{"formula": "KInSe2", "sg": "I4/mcm", "xc": "DFT (r2SCAN)", "E_form [eV/atom]": -1.11}
{"formula": "hexagonal NaSi₃As₃", "sg": "P6₃/m, No. 176", "xc": "r²SCAN+rVV10", "E_form [eV/atom]": -0.22}
{"formula": "Si2Se3", "sg": "R-3", "xc": "optB86b-vdW", "E_form [eV/atom]": -0.34}
{"formula": "tetragonal ZnZrP₂O₈", "sg": "I-4m2, No. 119", "xc": "PBE0", "E_form [eV/atom]": -2.57}
{"formula": "rhombohedral NiW₂P₄", "sg": "R-3m, No. 166", "xc": "DFT (r2SCAN)", "E_form [eV/atom]": -0.44}
{"formula": "Ba2Ir5Ga2", "sg": "R-3m", "xc": "DFT (r2SCAN)", "E_form [eV/atom]": -0.39}
{"formula": "Hf3Ta2Si3N", "sg": "P63/mcm", "xc": "DFT (r2SCAN)", "E_form [eV/atom]": -1.08}
{"formula": "orthorhombic VThN₃", "sg": "Pnma, No. 62", "case": "spin-restricted", "xc": "DFT (r2SCAN)", "E_form [eV/atom]": -1.45}
{"formula": "rhombohedral Ir₅Ge₃", "sg": "R-3m, No. 166", "xc": "DFT (r2SCAN)", "E_form [eV/atom]": -0.13}
{"formula": "cubic In₄CuPd₃", "sg": "Im-3m, No. 229", "xc": "r²SCAN+rVV10", "E_form [eV/atom]": -0.42}
{"formula": "orthorhombic Au₄Cu₆Pt₂Y", "sg": "Immm, No. 71", "xc": "DFT (r2SCAN)", "E_form [eV/atom]": -0.32}
{"formula": "hexagonal Co₂Hf", "sg": "P6/mmm, No. 191", "case": "spin-restricted", "xc": "r²SCAN+rVV10", "E_form [eV/atom]": 0.02, "experiment": "Co2Hf (Fd-3m): formation enthalpy = -118 kJ/mol, or -0.408 eV per atom (by direct synthesis calorimetry)"}
{"formula": "orthorhombic W₃Te₂Se₄", "sg": "Cmcm, No. 63", "xc": "DFT (r2SCAN)", "E_form [eV/atom]": -0.43}
{"formula": "tetragonal Al₈Ti₇Mg", "sg": "I4/mmm, No. 139", "xc": "DFT (r2SCAN)", "E_form [eV/atom]": -0.39}
{"formula": "orthorhombic Ni₄GdSi", "sg": "Cmmm, No. 65", "xc": "DFT (PBEsol)", "E_form [eV/atom]": -0.63}
{"formula": "orthorhombic CuRbTe", "sg": "Cmcm, No. 63", "xc": "DFT (r2SCAN)", "E_form [eV/atom]": -0.61}
{"formula": "orthorhombic Hf₅O₉S", "sg": "Pca2₁, No. 29", "xc": "DFT (r2SCAN)", "E_form [eV/atom]": -3.57}
{"formula": "trigonal Ho₄Si₂As₃", "sg": "P-3m1, No. 164", "xc": "DFT (r2SCAN)", "E_form [eV/atom]": -1.40}
{"formula": "Cu2HgSnSeS3", "sg": "Cm", "xc": "DFT (r2SCAN)", "E_form [eV/atom]": -0.37}
{"formula": "monoclinic Be₂GeSiBN₅", "sg": "C2, No. 5", "xc": "DFT (r2SCAN)", "E_form [eV/atom]": -1.04}
{"formula": "monoclinic Hf₂ON₂", "sg": "C2/c, No. 15", "xc": "DFT (r2SCAN)", "E_form [eV/atom]": -2.40}
{"formula": "monoclinic Zr₃O₈S", "sg": "P2₁/c, No. 14", "xc": "DFT (r2SCAN)", "E_form [eV/atom]": -3.00}
{"formula": "BaBi4Te4", "sg": "P-3m1", "xc": "r²SCAN+rVV10", "E_form [eV/atom]": -0.57}
{"formula": "Pt5Au3Zn4", "sg": "P2/m", "xc": "DFT (LDA)", "E_form [eV/atom]": -0.33}
{"formula": "trigonal Al₂Pt₂Si", "sg": "P-3m1, No. 164", "xc": "DFT (r2SCAN)", "E_form [eV/atom]": -0.81}
{"formula": "rhombohedral Sn₁₀In₃Zn₃Ni₈", "sg": "R3m, No. 160", "xc": "DFT (r2SCAN)", "E_form [eV/atom]": -0.17}
{"formula": "tetragonal TaCsSb₂", "sg": "I-42d, No. 122", "xc": "HSE06+D3", "E_form [eV/atom]": 0.29}
{"formula": "tetragonal In₂SrBa₂O₆", "sg": "I4/mmm, No. 139", "case": "spin-restricted", "xc": "hybrid DFT (HSE06)", "E_form [eV/atom]": -2.23}
{"formula": "triclinic Na₄P₂Se₆", "sg": "P-1, No. 2", "xc": "r²SCAN+rVV10", "E_form [eV/atom]": -0.84}
{"formula": "rhombohedral YRbSe₂", "sg": "R-3m, No. 166", "xc": "DFT (r2SCAN)", "E_form [eV/atom]": -2.04}
{"formula": "orthorhombic IrY₃Ge₂", "sg": "Cmcm, No. 63", "xc": "DFT (r2SCAN)", "E_form [eV/atom]": -0.94}
{"formula": "triclinic Ga₃Bi₂La₃O₁₂", "sg": "P1, No. 1", "xc": "DFT (r2SCAN)", "E_form [eV/atom]": -2.44}